Calculated properties

LaPtSb (P63mc); r2SCAN meta-GGA; volume 25.5 Å³/atom
AgLaO₂ (R3̄m); r2SCAN meta-GGA; energy of formation -2.21 eV/atom
CuLuPbSe₃ (Cmcm); a calculation of effective masses (r2SCAN on HSE06's structure, without spin-orbit coupling); mean hole mass 0.89 mₑ; density-of-states mass of the electrons 2.03 mₑ; electron mass in the lightest direction 0.42 mₑ; electron mass in the heaviest direction 0.73 mₑ; electrons' distance to the next band at their edge 0.85 eV; density-of-states mass of the holes 1.28 mₑ
CaMgSi (Pnma); HSE06 hybrid DFT; calculated band gap 0.29 eV; vs experimental value: band gap 0.26 eV (photoemission)
Zn₇Ir₄Y₃ (Immm); r2SCAN meta-GGA; energy of formation -0.52 eV/atom
C14 Laves phase Mg₂Yb; r2SCAN meta-GGA; energy of formation -0.13 eV/atom; vs experimental value: formation enthalpy -40.49 kJ/mol (high-temperature drop calorimetry)
CsCu3S2 (P-3m1); r2SCAN+rVV10; net moment 0.00 μB/atom
ScAlN2 (P3m1); r2SCAN meta-GGA; net moment 0.00 μB/atom
Cd₂LiBr₂Cl₃ (P3m1); r2SCAN+D4; energy of formation -1.42 eV/atom
Ag₃KRb₂As₂ (R3̄m); r2SCAN+rVV10; energy of formation -0.40 eV/atom
CdPtMg₂ (Fm3̄m), wavelength: 633, thickness: 10; PBE, for the best-conducting or the mean polarisation; energy of the lowest plasmon for the best-conducting or the mean polarisation 12.33 eV
Li6TlSb (R-3m); r2SCAN meta-GGA; energy of formation -0.47 eV/atom